Computed values

HSE06 run on tetragonal Ir5InGa4(110) [P4/mmm], 8.5-Å-thick slab finished: density of electronic states g(E) within roughly 0.2 eV on either side of the Fermi level = 0.313 states/eV per atom
HSE06+D3 run on monoclinic SiSSe [P21/c], freestanding sheet, 1L nanosheet finished: average nearest-neighbor distance ⟨dNN⟩ = 2.176 Å, distance between the outermost atomic planes = 3.479 Å, length of lattice vector a = 6.222 Å, b-axis length = 7.750 Å
r²SCAN run on monoclinic Sr2CoZnO2Se2 [Cm], S_{O} (next to 1 Zn), 1/8 substitution finished: calculated width of the largest electronic gap close to EF = 1.263 eV, calculated HOMO-LUMO energy gap ΔEHL = 1.263 eV
HSE06 run on NaZr2TiF11 [C2/m], Cl substituting for F (site 1 of 5), 1 in 22 finished: calculated width of the largest electronic gap close to EF = 4.573 eV, calculated HOMO-LUMO energy gap ΔEHL = 1.151 eV, net spin magnetisation per cell = 4 Bohr magnetons, highest spin moment of any atom = 1.686 Bohr magnetons
r²SCAN run on orthorhombic MgCd2Zn3Te6 [Pmm2] finished: length of lattice vector a = 4.452 Å, b-axis length = 4.455 Å, c lattice constant = 19.10 Å
PBEsol run on tetragonal Al3BN2P2 [P-4m2], V_{N}[0], 64-atom supercell finished: net spin magnetisation per cell = 0.955 Bohr magnetons
HSE06 run on TaPd2Zn, (110)-cut slab, with a thickness of about 8 Å finished: density of electronic states g(E) within roughly 0.2 eV on either side of the Fermi level = 0.452 states/eV per atom
HSE06 run on SnTiNb2S8, V_{S}[0] (site 7 of 8) in a sheet, relative to the pure elements, supercell of 36 atoms (remark: doubtful: it includes the strain energy of another functional's geometry) finished: formation enthalpy = 1.19 eV
HSE06 run on orthorhombic K2LiInAs2 [Cmce] finished: calculated minimum vertical band gap = 1.369 eV
PET-OMat-S (machine-learned potential) run on tetragonal Mn4VFeGe2N2 [I422] finished: polycrystalline shear wave velocity = 2.972 km s⁻¹, Debye temperature derived from elastic moduli = 439.2 K
HSE06 run on tetragonal Cd4HgTe5(100) [I-4m2], 4.6-Å-thick slab finished: calculated electronic band gap = 2.34 eV [experiment: bulk Cd4HgTe5 (alloy, F-43m): band gap = 1.05 eV (300 K, optical transmission)]
r²SCAN run on monoclinic Ba2CaSnTe4 [P2/m] finished: atomic volume = 38.2 Å³ per atom
r²SCAN run on rhombohedral Sc4Ag2CuAl [R-3m] finished: density of electronic states g(E) within roughly 0.4 eV on either side of the Fermi level = 0.752 states/eV per atom
LDA run on monoclinic Cu6Pd2Sn3 [C2/m] finished: density of electronic states g(E) within roughly 0.4 eV on either side of the Fermi level = 0.296 states/eV per atom
HSE06 run on orthorhombic PtAu4Ag [Cmc21] finished: calculated electronic band gap = 0.00 eV
r²SCAN run on orthorhombic Ir12NiRu3 [Immm] finished: avg. distance from Ru to its 12 NNs = 2.702 Å
HSE06 run on NbW3Mo2 [P4/mmm], (110) surface, 8.9 Å film finished: electron work function = 4.71 eV
HSE06 run on ScZrTiAl [P4/nmm], (100) surface, 4.2 Å film finished: density of electronic states g(E) within roughly 0.2 eV on either side of the Fermi level = 0.911 states/eV per atom
PBEsol run on rhombohedral SrNiSi2(10-10) [R-3m], 5.6-Å-thick slab finished: electron work function = 3.45 eV
r²SCAN run on tetragonal TaP [I41md], Nb_{Ta}, Nb doping level: 5.56% finished: calculated HOMO-LUMO energy gap ΔEHL = 0.000 eV
PBEsol run on monoclinic In6P3As2Sb [Pm], V_{P}[0] (site 3 of 3), 24-atom supercell finished: calculated HOMO-LUMO energy gap ΔEHL = 0.000 eV
vdW-DF3-opt1 run on trigonal BaTiV2O8(10-10) [P-3m1], 14.3-Å-thick slab finished: ionization energy = 7.78 eV
MACE-MPA-0+D3(BJ) (machine-learned potential) run on orthorhombic In3Ga3P2As4 [C222] finished: ΔHf = -0.24 eV per atom
HSE06 run on TiPdZn2 [F-43m], neutral Pd-on-Zn antisite (next to 4 Pd and 4 Zn), 32-atom cell finished: density of electronic states g(E) within roughly 0.4 eV on either side of the Fermi level = 0.445 states/eV per atom
r²SCAN run on orthorhombic Cs2Rb2Na8AsP3 [Fmm2] finished: ΔHf = -0.43 eV per atom
r²SCAN run on europium orthochromite (EuCrO3) (remark: not the ground state) finished: magnetization M = 1.80 μB/atom
LDA run on monoclinic Fe5Si [P2/m] finished: density of electronic states g(E) within roughly 0.4 eV on either side of the Fermi level = 0.971 states/eV per atom, spin polarization near the Fermi level = 14.45 %, highest spin moment of any atom = 2.124 Bohr magnetons
HSE06 run on monoclinic CsPd2F5 [C2/c], H_{i}[0], 32-atom supercell finished: density of electronic states g(E) within roughly 0.4 eV on either side of the Fermi level = 0.129 states/eV per atom
PBEsol run on trigonal ErH3 [P-3c1], V_{H}[0] (9-fold site), 24-atom supercell finished: mean radial displacement of the defect's first coordination shell (positive outward) = -0.039 Å, maximum atomic displacement in the host lattice = 0.134 Å
HSE12 run on monoclinic BaGaTaO5(010) [C2/c], 9.4-Å-thick slab (remark: doubtful: it includes the strain energy of another functional's geometry) finished: surface energy γ = 2.20 J m⁻²
HSE06@PBE run on monoclinic HfZrSSe3 [Cm], freestanding sheet, 3 layers thick finished: ionization energy = 6.13 eV
HSE06 run on hexagonal SrHfCu4Al2 [P-6m2] finished: density of electronic states g(E) within roughly 0.4 eV on either side of the Fermi level = 0.352 states/eV per atom